{"compound": "L12 ZnPt3", "space_group": "Pm-3m", "method": "r²SCAN", "remark": "doubtful", "average DOS within approximately ±0.2 eV of the Fermi level [states/eV per atom]": 0.910, "⟨vF⟩ [10⁵ m/s]": 4.115}
{"compound": "MnP-type NiSi", "space_group": "Pnma, No. 62", "system": "+1.5% [010] uniaxial strain", "measured": "NiSi (Pnma): a = 5.175, b = 3.332, c = 5.609 Å (diffraction, on the paper's own axes); unstrained NiSi (Pnma): density = 5.99 g/cm³", "method": "r²SCAN", "unit-cell edge length a [angstrom]": 5.062, "lattice constant b [angstrom]": 3.416, "unit-cell edge length c [angstrom]": 5.519, "theoretical density [g/cm^3]": 6.039, "mean nearest-neighbour distance [angstrom]": 2.264, "shortest Ni nearest-neighbour distance [angstrom]": 2.264}